DFT results

r2SCAN+U run on MnF3 in P2_12_12_1 finished: V/N = 12.5 Å³ per atom [measured: MnF3 (C2/c): volume 12.55 Å³/atom (diffraction)]
DFT-r2SCAN run on Ta2VN5 in P63/mmc finished: V/N = 10.7 Å³ per atom
DFT-HSE06 run on Fe2O3 in Cmc21 finished: V/N = 15.9 Å³ per atom [measured: Fe2O3 (R-3c): volume 10.06 Å³/atom (diffraction)]
r2SCAN+U run on KCoPO4·H2O in Pc finished: V/N = 11.0 Å³ per atom
DFT-r2SCAN run on TcAu2Tl5 in P321, no spin finished: V/N = 26.6 Å³ per atom
r2SCAN+rVV10 run on Ag3PO4 in P-43n finished: V/N = 13.4 Å³ per atom [measured: volume 13.68 Å³/atom (diffraction)]
DFT-r2SCAN run on TiSi2N4 in Pnma finished: V/N = 10.9 Å³ per atom
r2SCAN+rVV10 run on Ru2AgP3 in Pm finished: V/N = 14.8 Å³ per atom
r2SCAN+U run on BaLa2MnO6 in F-43m finished: V/N = 14.6 Å³ per atom
DFT-r2SCAN run on Sr3Zr2O7 in I4/mmm finished: V/N = 15.0 Å³ per atom
DFT-r2SCAN run on rock-salt MgSe in Fm-3m finished: V/N = 20.5 Å³ per atom
r2SCAN+U run on Li2WTcO6 in R3 finished: V/N = 10.8 Å³ per atom
DFT-r2SCAN run on K2Ti5Te8 in P2/m finished: V/N = 28.5 Å³ per atom
DFT-r2SCAN run on ordered In0.5Ga1.5O3 in Pna2_1 finished: V/N = 11.1 Å³ per atom
r2SCAN+rVV10 run on Au2SnO4 in C2 finished: V/N = 13.1 Å³ per atom
r2SCAN+rVV10 run on Be3Sb2P4 in I-4m2 finished: V/N = 18.9 Å³ per atom
DFT-r2SCAN run on Ag2AlSn3Ge3 in Imma finished: V/N = 25.1 Å³ per atom
DFT-r2SCAN run on GeV2O7 in R-3c finished: V/N = 15.3 Å³ per atom
r2SCAN+U run on Y2Mn2O5 in P-4m2 finished: V/N = 14.0 Å³ per atom
DFT-r2SCAN run on Sr3Cu2O4 in Cmcm finished: V/N = 14.9 Å³ per atom
DFT-r2SCAN run on CsTe3I in P4/nmm finished: V/N = 47.1 Å³ per atom
r2SCAN+rVV10 run on K2AgHgAsSe in P-3m1 finished: V/N = 27.7 Å³ per atom
DFT-r2SCAN run on In2N in P-3m1 finished: V/N = 19.5 Å³ per atom
r2SCAN+rVV10 run on BiSb2Se5 in P-3m1 finished: V/N = 27.5 Å³ per atom
DFT-r2SCAN run on Nb7Ge3 in P6_3mc finished: V/N = 17.6 Å³ per atom
r2SCAN+rVV10 run on CmPS3 in P-1 finished: V/N = 24.7 Å³ per atom
r2SCAN+rVV10 run on HfTe3 in P2_1/m, ISPIN = 1 finished: V/N = 29.1 Å³ per atom
DFT-r2SCAN run on Ni2Pd4CuAg in P4/mmm finished: V/N = 13.9 Å³ per atom
DFT-r2SCAN run on LiHoCdP2 in P-3m1 finished: V/N = 20.1 Å³ per atom
r2SCAN+rVV10 run on BiPtAlSe4 in I4/mcm finished: V/N = 24.7 Å³ per atom
r2SCAN+U run on CuZn3Fe8O16 in P-4m2 finished: V/N = 10.7 Å³ per atom
r2SCAN+U run on Mn6AlVO16 in Fmmm finished: V/N = 9.2 Å³ per atom